{"compound": "Rb1 Sb1", "space_group": "P212121, #19", "method": "r²SCANh", "calculated least direct gap [eV]": 1.24, "experiment": "band gap = 0.88 eV"}
{"compound": "As1 K3 Se11 Ta2", "space_group": "Cc, #9", "method": "RPBE", "remark": "it relaxed far from the starting structure", "formation energy [eV per atom]": -0.69}
{"compound": "tetragonal PbWO4", "method": "HSE06", "volume [Å³ per atom]": 15.3, "experiment": "volume = 14.91 Å³/atom (diffraction)"}
{"compound": "C15 TaV2", "space_group": "Fd-3m, #227", "method": "PBEsol", "magnetic moment [μB per atom]": 0.00}
{"compound": "P1 Re2", "space_group": "Pnma, #62", "method": "r²SCAN+rVV10", "elastic constant C33 [GPa]": 538, "elastic constant C44 [GPa]": 228, "elastic constant C66 [GPa]": 192}
{"compound": "Ga1 Hf1 Pd2", "space_group": "Fm-3m, #225", "method": "r2SCAN", "cohesive energy [eV per atom]": 5.12}
{"compound": "N2 O1 Si2", "space_group": "Cmc21, #36", "method": "vdW-DF-cx", "formation energy [eV per atom]": -1.71, "experiment": "formation enthalpy = -888 kJ/mol (powder, 298.15 K, Knudsen-cell mass spectrometry)"}
{"compound": "cubic Mg2Si", "method": "PET-OMATPES (a learned potential that was trained on r²SCAN), at its own relaxed structure and not DFT's", "formation energy [eV per atom]": -0.20, "experiment": "formation enthalpy = -67 kJ/mol"}
{"compound": "pyrite-type ZnS2", "system": "at the r²SCAN equilibrium geometry", "method": "QSGW", "calculated band gap [eV]": 3.17, "experiment": "band gap = 2.7 eV"}
{"compound": "spinel CoCr2O4", "method": "LDA", "lattice constant a [Å]": 8.098, "experiment": "a = 8.335 Å (diffraction)"}
{"compound": "cubic Laves phase GdIr2", "method": "HSE06, corrected for spin-orbit coupling", "formation energy [eV per atom]": -0.82, "experiment": "formation enthalpy = -210 kJ/mol (powder, direct synthesis calorimetry)"}
{"compound": "Ga2 Ge1 Na2 S6", "space_group": "Fdd2, #43", "method": "PBEsol", "volume [Å³ per atom]": 23.4, "experiment": "volume = 23.31 Å³/atom (293 K, diffraction)"}
{"compound": "Ba1 O1 S1 Zn1", "space_group": "Cmcm, #63", "method": "PBE0", "volume [Å³ per atom]": 19.6, "experiment": "volume = 19.47 Å³/atom (240 K, diffraction)"}
{"compound": "fcc PdH", "method": "vdW-DF2", "remark": "from a calculation that gave no moduli", "elastic constant C11 [GPa]": 118, "elastic constant C12 [GPa]": 129, "elastic constant C13 [GPa]": 129, "elastic constant C33 [GPa]": 118, "elastic constant C44 [GPa]": 43.3, "elastic constant C66 [GPa]": 43.3}
{"compound": "orthorhombic GdFeO3", "method": "r²SCAN+D4", "spin moment of Gd [μB]": 6.85, "spin moment of Fe [μB]": 3.79}
{"compound": "gamma-TiAl", "space_group": "P4/mmm, #123", "method": "HSE06", "remark": "in its own antiferromagnetic order", "magnetic moment [μB per atom]": 0.00}
{"compound": "I6 Pb5 S2", "space_group": "C2/m, #12", "method": "HSE06", "formation energy [eV per atom]": -0.68}
{"compound": "As1 Cl1 Hg3 S4", "space_group": "P63mc, #186", "method": "HSE06", "volume [Å³ per atom]": 26.5}
{"compound": "fluorite TbO2", "space_group": "Fm-3m", "system": "4f electrons in the valence", "method": "r²SCANh", "volume [Å³ per atom]": 11.9, "experiment": "volume = 11.81 Å³/atom (diffraction)"}
{"compound": "Cs5 P5 Se12", "space_group": "P-4, #81", "method": "r²SCANh", "calculated least direct gap [eV]": 2.55, "experiment": "optical gap = 2.17 eV (approximate, absorption edge)"}
{"compound": "As2 Zn1", "space_group": "P21/c, #14", "method": "PBEsol", "volume [Å³ per atom]": 23.0, "experiment": "volume = 23.29 Å³/atom (diffraction)"}
{"compound": "geversite (PtSb2)", "method": "r2SCAN", "lattice constant a [Å]": 6.506, "experiment": "a = 6.43 Å (300 K)"}
{"compound": "InSb-I", "method": "PBEsol, Reuss's bound at 300 K, on the crystal relaxed again in that", "bulk modulus [GPa]": 42, "experiment": "bulk modulus = 47 GPa (zincblende)"}
{"compound": "Ga2 S4 Sr1", "space_group": "Fddd, #70", "method": "r²SCAN+D3", "formation energy [eV per atom]": -1.40}